Relaxed structures from a DFT study of Na on Si's site in Si (Fd-3m)

They can include metastable forms and reference structures, such as a clean host or a free molecule. Learned potentials proposed many of the starting structures, and made any amorphous part.

A periodic cell (NaSi53, charge +3), relaxed in HSE06:
54
Lattice="8.1665 -8.1665 0 8.1665 0 8.1665 0 -8.1665 8.1665" pbc="T T T"
Si 4.775 -3.391 2.064
Si 7.299 -5.94 2.289
Si 2.232 -0.87 2.296
Si 3.404 -4.764 3.392
Si 8.789 -10.226 3.452
Si 6.108 -7.543 3.45
Si 7.489 -8.843 4.825
Si 4.782 -6.079 4.754
Si 10.215 -6.117 4.818
Si 2.09 -3.388 4.757
Si 7.458 -3.397 4.757
Si 4.769 -0.705 4.758
Si 8.807 -12.89 6.117
Si 11.57 -10.189 6.146
Si 3.444 -7.519 6.115
Si 6.143 -4.764 6.146
Si 6.121 -10.209 6.162
Si 8.854 -7.479 6.155
Si 2.469 -5.696 7.135
Si 7.114 -1.048 7.191
Si 7.508 -11.531 7.523
Si 4.801 -8.821 7.523
Si 10.213 -8.835 7.494
Si 7.498 -6.119 7.494
Si 12.908 -6.133 7.522
Si 4.776 -3.39 7.462
Si 10.199 -3.422 7.521
Na 8.911 -15.603 8.497
Si 6.133 -12.926 8.82
Si 3.408 -10.198 8.82
Si 11.631 -12.867 8.946
Si 8.867 -10.179 8.866
Si 6.154 -7.465 8.866
Si 11.554 -7.489 8.868
Si 8.843 -4.777 8.867
Si 14.244 -10.255 8.954
Si 10.209 -11.518 10.229
Si 7.497 -8.836 10.204
Si 12.887 -8.837 10.233
Si 4.815 -6.123 10.229
Si 10.214 -6.117 10.207
Si 7.496 -3.445 10.233
Si 11.594 -15.589 11.611
Si 8.91 -12.907 11.609
Si 14.29 -12.92 11.628
Si 6.144 -10.187 11.559
Si 11.577 -10.208 11.628
Si 8.854 -7.478 11.55
Si 10.191 -8.812 12.919
Si 7.518 -6.142 12.918
Si 12.932 -11.565 12.975
Si 14.271 -15.6 14.289
Si 11.576 -12.921 14.33
Si 8.898 -10.225 14.288

A periodic cell (NaSi53, charge +2, net moment 1 μB), relaxed in HSE06:
54
Lattice="8.1665 -8.1665 0 8.1665 0 8.1665 0 -8.1665 8.1665" pbc="T T T"
Si 4.766 -3.399 2.089
Si 7.321 -5.962 2.269
Si 2.21 -0.85 2.277
Si 8.797 -10.219 3.449
Si 6.117 -7.536 3.446
Si 3.396 -4.772 3.425
Si 7.49 -8.843 4.82
Si 4.78 -6.109 4.771
Si 10.211 -6.12 4.818
Si 2.061 -3.393 4.777
Si 7.464 -3.401 4.776
Si 4.762 -0.7 4.775
Si 8.8 -12.891 6.103
Si 3.444 -7.524 6.101
Si 6.119 -10.21 6.161
Si 11.572 -10.206 6.161
Si 8.851 -7.481 6.163
Si 6.125 -4.761 6.16
Si 2.466 -5.697 7.095
Si 7.183 -0.981 7.226
Si 7.499 -11.543 7.515
Si 4.787 -8.829 7.515
Si 10.214 -8.841 7.498
Si 7.491 -6.116 7.498
Si 12.914 -6.132 7.516
Si 4.776 -3.39 7.512
Si 10.201 -3.418 7.517
Na 8.969 -15.549 8.481
Si 6.127 -12.924 8.831
Si 3.409 -10.204 8.831
Si 11.615 -12.883 8.92
Si 8.857 -10.186 8.866
Si 14.267 -10.231 8.93
Si 6.147 -7.475 8.866
Si 11.557 -7.486 8.87
Si 8.846 -4.774 8.871
Si 10.207 -11.537 10.219
Si 7.492 -8.84 10.215
Si 12.907 -8.835 10.226
Si 4.795 -6.126 10.219
Si 10.215 -6.117 10.218
Si 7.496 -3.426 10.226
Si 11.59 -15.595 11.611
Si 8.903 -12.91 11.609
Si 14.284 -12.919 11.602
Si 6.141 -10.19 11.58
Si 11.579 -10.213 11.602
Si 8.852 -7.48 11.563
Si 10.205 -8.83 12.912
Si 7.499 -6.13 12.911
Si 12.932 -11.565 12.962
Si 14.27 -15.605 14.28
Si 11.579 -12.92 14.327
Si 8.897 -10.225 14.281

A periodic cell (NaSi53, net moment 1 μB), relaxed in HSE06 with forces of up to 0.11 eV/Å left:
54
Lattice="8.1665 -8.1665 0 8.1665 0 8.1665 0 -8.1665 8.1665" pbc="T T T"
Si 7.403 -6.05 2.04
Si 4.788 -3.421 2.015
Si 2.638 -1.261 2.645
Si 8.785 -10.233 3.44
Si 6.105 -7.47 3.369
Si 3.393 -4.744 3.391
Si 7.469 -8.8 4.742
Si 4.742 -6.11 4.744
Si 10.169 -6.099 4.746
Si 7.474 -3.372 4.748
Si 2.021 -3.409 4.773
Si 4.768 -0.653 4.771
Si 8.864 -12.932 6.141
Si 6.107 -10.176 6.098
Si 11.558 -10.194 6.117
Si 8.835 -7.468 6.123
Si 3.359 -7.41 6.14
Si 6.109 -4.744 6.102
Si 7.489 -11.532 7.439
Si 4.754 -8.79 7.445
Si 7.366 -0.705 7.417
Si 10.198 -8.836 7.471
Si 1.986 -6.109 7.505
Si 7.467 -6.102 7.462
Si 12.892 -6.11 7.452
Si 4.746 -3.395 7.47
Si 10.174 -3.39 7.464
Si 6.128 -12.922 8.766
Si 11.54 -12.929 8.78
Si 3.456 -10.239 8.776
Si 8.831 -10.189 8.837
Si 14.264 -10.203 8.817
Si 6.12 -7.47 8.838
Si 11.548 -7.468 8.837
Si 8.835 -4.757 8.839
Na 9.263 -16.144 9.236
Si 10.219 -11.55 10.163
Si 7.475 -8.831 10.197
Si 12.914 -8.836 10.177
Si 4.757 -6.084 10.159
Si 10.197 -6.109 10.2
Si 7.469 -3.388 10.172
Si 8.851 -12.908 11.521
Si 11.611 -15.573 11.602
Si 14.28 -12.911 11.562
Si 6.109 -10.189 11.558
Si 11.546 -10.179 11.553
Si 8.833 -7.469 11.565
Si 12.911 -11.539 12.902
Si 10.212 -8.805 12.926
Si 7.49 -6.091 12.918
Si 14.285 -15.613 14.281
Si 11.544 -12.902 14.263
Si 8.842 -10.159 14.289

A periodic cell (NaSi53, charge +3), relaxed in DD-RSH-CAM:
54
Lattice="8.1665 -8.1665 0 8.1665 0 8.1665 0 -8.1665 8.1665" pbc="T T T"
Si 4.775 -3.391 2.062
Si 7.302 -5.943 2.286
Si 2.229 -0.867 2.293
Si 6.109 -7.544 3.449
Si 3.404 -4.763 3.392
Si 8.788 -10.225 3.451
Si 7.489 -8.843 4.826
Si 4.782 -6.08 4.754
Si 10.215 -6.117 4.818
Si 2.089 -3.388 4.757
Si 7.459 -3.397 4.756
Si 4.769 -0.704 4.758
Si 8.807 -12.891 6.118
Si 11.571 -10.189 6.146
Si 3.443 -7.519 6.116
Si 6.143 -4.763 6.146
Si 6.121 -10.209 6.163
Si 8.854 -7.479 6.155
Si 2.469 -5.696 7.137
Si 7.115 -1.047 7.194
Si 7.508 -11.531 7.523
Si 4.8 -8.82 7.523
Si 10.213 -8.835 7.493
Si 7.498 -6.119 7.493
Si 12.908 -6.134 7.522
Si 4.776 -3.39 7.463
Si 10.198 -3.422 7.521
Na 8.911 -15.603 8.496
Si 6.134 -12.927 8.82
Si 3.407 -10.197 8.82
Si 11.631 -12.867 8.949
Si 8.867 -10.179 8.866
Si 6.154 -7.464 8.866
Si 11.554 -7.489 8.868
Si 8.843 -4.777 8.867
Si 14.245 -10.254 8.957
Si 10.209 -11.516 10.229
Si 7.497 -8.836 10.203
Si 12.885 -8.837 10.233
Si 4.816 -6.123 10.23
Si 10.214 -6.117 10.207
Si 7.496 -3.446 10.233
Si 8.854 -7.477 11.549
Si 11.593 -15.588 11.61
Si 8.911 -12.908 11.608
Si 14.289 -12.92 11.63
Si 6.143 -10.188 11.559
Si 11.577 -10.208 11.63
Si 10.19 -8.811 12.918
Si 7.518 -6.143 12.917
Si 12.932 -11.565 12.977
Si 14.272 -15.6 14.29
Si 11.576 -12.921 14.331
Si 8.898 -10.224 14.289

A periodic cell (NaSi53, charge +2, net moment 1 μB), relaxed in DD-RSH-CAM:
54
Lattice="8.1665 -8.1665 0 8.1665 0 8.1665 0 -8.1665 8.1665" pbc="T T T"
Si 4.767 -3.399 2.088
Si 7.326 -5.967 2.265
Si 2.204 -0.845 2.273
Si 8.796 -10.219 3.449
Si 6.118 -7.536 3.446
Si 3.397 -4.772 3.425
Si 7.49 -8.844 4.82
Si 4.779 -6.109 4.772
Si 10.211 -6.119 4.817
Si 2.061 -3.394 4.778
Si 7.465 -3.4 4.777
Si 4.763 -0.699 4.776
Si 8.798 -12.892 6.104
Si 3.443 -7.526 6.102
Si 6.118 -10.211 6.162
Si 11.572 -10.206 6.161
Si 8.851 -7.481 6.162
Si 6.125 -4.761 6.16
Si 2.47 -5.693 7.092
Si 7.182 -0.982 7.226
Si 7.498 -11.543 7.516
Si 4.787 -8.83 7.516
Si 10.214 -8.841 7.497
Si 7.492 -6.116 7.497
Si 12.914 -6.131 7.517
Si 4.775 -3.391 7.513
Si 10.202 -3.418 7.517
Na 8.969 -15.549 8.476
Si 6.129 -12.926 8.832
Si 3.407 -10.202 8.832
Si 11.614 -12.885 8.923
Si 8.857 -10.186 8.866
Si 14.267 -10.231 8.933
Si 6.147 -7.474 8.866
Si 11.557 -7.486 8.87
Si 8.846 -4.774 8.87
Si 10.207 -11.536 10.22
Si 7.492 -8.84 10.214
Si 12.906 -8.834 10.227
Si 4.795 -6.127 10.22
Si 10.215 -6.117 10.217
Si 7.497 -3.426 10.227
Si 11.588 -15.595 11.611
Si 8.903 -12.911 11.608
Si 14.284 -12.919 11.603
Si 6.141 -10.19 11.581
Si 11.579 -10.214 11.603
Si 8.852 -7.48 11.561
Si 10.204 -8.829 12.91
Si 7.499 -6.131 12.91
Si 12.932 -11.565 12.963
Si 14.272 -15.604 14.282
Si 11.579 -12.92 14.328
Si 8.899 -10.223 14.283

A periodic cell (NaSi53, charge +1), relaxed in DD-RSH-CAM:
54
Lattice="8.1665 -8.1665 0 8.1665 0 8.1665 0 -8.1665 8.1665" pbc="T T T"
Na 8.809 -7.526 1.389
Si 4.768 -3.398 2.061
Si 7.088 -5.726 2.406
Si 2.442 -1.079 2.407
Si 8.809 -10.272 3.427
Si 6.057 -7.521 3.428
Si 3.388 -4.78 3.388
Si 10.201 -6.133 4.749
Si 7.497 -8.834 4.754
Si 4.721 -6.119 4.79
Si 2.049 -3.446 4.788
Si 7.477 -3.366 4.773
Si 4.801 -0.687 4.774
Si 8.846 -12.982 6.127
Si 6.12 -10.212 6.094
Si 11.578 -10.212 6.111
Si 3.352 -7.486 6.126
Si 8.851 -7.483 6.115
Si 6.119 -4.754 6.112
Si 7.518 -11.549 7.439
Si 4.783 -8.815 7.44
Si 12.916 -6.141 7.446
Si 10.19 -3.417 7.446
Si 7.542 -0.621 7.407
Si 10.217 -8.845 7.454
Si 1.925 -6.245 7.463
Si 7.487 -6.117 7.453
Si 4.757 -3.407 7.481
Si 11.502 -12.997 8.725
Si 14.335 -10.164 8.744
Si 6.099 -12.891 8.757
Si 3.44 -10.233 8.757
Si 8.853 -10.198 8.822
Si 6.135 -7.48 8.823
Si 11.567 -7.484 8.825
Si 8.846 -4.765 8.824
Si 10.235 -11.575 10.122
Si 12.943 -8.859 10.134
Si 4.757 -6.1 10.123
Si 7.473 -3.389 10.135
Si 7.503 -8.831 10.169
Si 10.203 -6.127 10.172
Si 14.284 -12.92 11.513
Si 6.151 -10.181 11.545
Si 11.58 -10.214 11.513
Si 8.851 -7.481 11.545
Si 11.631 -15.604 11.573
Si 8.899 -12.871 11.569
Si 12.934 -11.566 12.877
Si 10.232 -8.848 12.867
Si 7.484 -6.101 12.868
Si 14.333 -15.621 14.27
Si 11.578 -12.921 14.257
Si 8.88 -10.166 14.27

A periodic cell (NaSi53, net moment 1 μB), relaxed in DD-RSH-CAM with forces of up to 0.13 eV/Å left:
54
Lattice="8.1665 -8.1665 0 8.1665 0 8.1665 0 -8.1665 8.1665" pbc="T T T"
Na 8.966 -7.708 1.615
Si 4.688 -3.325 2.067
Si 7.137 -5.78 2.268
Si 2.645 -1.269 2.524
Si 8.834 -10.297 3.432
Si 6.065 -7.505 3.402
Si 3.372 -4.761 3.406
Si 7.51 -8.827 4.719
Si 10.192 -6.14 4.714
Si 4.724 -6.116 4.775
Si 2.014 -3.464 4.831
Si 7.474 -3.361 4.765
Si 4.816 -0.646 4.82
Si 6.127 -10.2 6.062
Si 11.582 -10.218 6.112
Si 3.333 -7.451 6.127
Si 8.85 -7.48 6.11
Si 6.107 -4.743 6.106
Si 8.851 -13.012 6.179
Si 7.502 -11.54 7.434
Si 4.785 -8.798 7.398
Si 7.477 -6.11 7.442
Si 12.905 -6.124 7.435
Si 10.165 -3.419 7.396
Si 10.218 -8.848 7.452
Si 4.76 -3.398 7.496
Si 7.647 -0.523 7.513
Si 1.865 -6.324 7.561
Si 11.496 -13.009 8.715
Si 3.4 -10.201 8.668
Si 14.367 -10.137 8.722
Si 6.053 -12.85 8.753
Si 8.842 -10.192 8.823
Si 6.129 -7.481 8.816
Si 11.56 -7.472 8.822
Si 8.848 -4.763 8.814
Si 10.235 -11.578 10.114
Si 12.952 -8.856 10.119
Si 4.752 -6.1 10.124
Si 7.479 -3.378 10.128
Si 7.483 -8.835 10.18
Si 10.202 -6.116 10.18
Si 14.296 -12.921 11.508
Si 11.575 -10.2 11.498
Si 8.842 -7.476 11.549
Si 11.661 -15.623 11.586
Si 8.879 -12.869 11.553
Si 6.119 -10.169 11.567
Si 12.932 -11.559 12.856
Si 10.228 -8.843 12.873
Si 7.481 -6.1 12.892
Si 11.566 -12.924 14.221
Si 14.363 -15.632 14.325
Si 8.836 -10.137 14.272
